DFT results

In experiments on unstrained LaVO4 (monoclinic monazite, P21/c), the band gap is 3.5 eV (powder). Calculations on tetragonal LaVO4 [I4_1/amd] (under uniaxial strain of +2% in the [100] direction, other dimensions fixed) with HSE yield a computed electronic band gap of 4.53 eV.

Calculations on ordered LaYO2I1.5Br0.5 [I4mm] (lattice parameters set to La2Bi2O4I3Br values) with r2SCAN+D3(BJ) yield a computed electronic band gap of 4.01 eV.

With HSE, we obtain for Na2CdSiS4 [I-42m] a computed electronic band gap of 2.92 eV.

Calculations on ordered CaHf0.5Ti0.5O3 [I4/m] (uniaxial strain ε = +0.8% along [100]) with HSE yield a computed electronic band gap of 4.57 eV.

With HSE, we obtain for Cu2GeSSe2 [Cmc21] (+2.25% shear strain between [100] and [010]) a computed electronic band gap of 1.14 eV.

Calculations on Ta4VMn5 [P4/mmm] (-1% biaxial strain parallel to (001)) with r²SCAN yield a computed electronic band gap of 0.00 eV.

With GGA-PBEsol, we obtain for Hf2PdNi3Al2 [P3m1] (under uniaxial strain of -1.5% in the [11-20] direction, other dimensions fixed) a computed electronic band gap of 0.00 eV.

With HSE, we obtain for ordered Sc0.2Al0.4Ga0.4N [Imm2] (Imm2 configuration, 40% heteroatomic pairs) a computed electronic band gap of 3.86 eV.

With DD-r2SCANH, we obtain for MgS [P4_2/mnm] a computed electronic band gap of 5.58 eV.

With HSE, we obtain for Fe2AgAl3 [P4/mmm] a computed electronic band gap of 0.00 eV.

With HSE12s, we obtain for ordered In0.2Ga0.4Al0.4P [C222_1] a computed electronic band gap of 2.20 eV.

Calculations on Ag6Au2In [Immm] (lattice parameters set to Cu2Ag6In values) with r2SCAN+rVV10 yield a computed electronic band gap of 0.00 eV.

When unstrained KBr (Fm-3m) is measured, the band gap is 7.5 eV. With HSE, we obtain for rock salt KBr (uniaxial strain ε = +1.5% along [111]) a computed electronic band gap of 5.51 eV.

Calculations on 1T-TaS2 [P-3m1] (+2% uniaxial strain along [11-20]) with rev-vdW-DF2 yield a computed electronic band gap of 0.00 eV.

Calculations on MoSiGe [P3212] (+1.5% biaxial strain in the (11-20) plane) with HSE yield a computed electronic band gap of 0.52 eV.

With HSE, we obtain for Ti2PtCuAl2 [P-6m2] a computed electronic band gap of 0.00 eV.

Measurements on unstrained V2O5 (layered bulk V2O5, Pmmn) find an optical gap of 2.35 eV (optical measurement from earlier literature). Calculations on β-V2O5 [P21/m] (+2% uniaxial strain along [010]) with HSE06+D3(BJ) yield a computed electronic band gap of 2.73 eV.

With optB88-vdW, we obtain for SrYAuSe3 [Cmcm] a computed electronic band gap of 1.32 eV.

As measured, unstrained Ga0.25Al0.75As (alloy, F-43m) has a band gap of 2.0 eV (300 K, indirect, Schottky barrier photoresponse). With HSEsol, we obtain for ordered Ga0.25Al0.75As [R3m] (-2% biaxial strain parallel to (0001)) a computed electronic band gap of 1.79 eV.

With rev-vdW-DF2, we obtain for Fe2AsI [R3m] (at 1.5 GPa) a computed electronic band gap of 0.00 eV.

Calculations on SO2 [Aea2] (P = 0.5 GPa) with evGW0@r2SCAN yield a computed electronic band gap of 7.14 eV.

Calculations on Pd7AgCuSn3 [Imm2] (lattice parameters set to Ni7AgCuSn3 values) with HISS yield a computed electronic band gap of 0.00 eV.

Calculations on TaPtTe5 [Cmcm] ((010) in-plane biaxial strain of +3%, no out-of-plane cell relaxation) with r2SCAN+D3(BJ) yield a computed electronic band gap of 0.00 eV.

With GGA-PBEsol, we obtain for IrNTe [P2_1/c] a computed electronic band gap of 0.73 eV.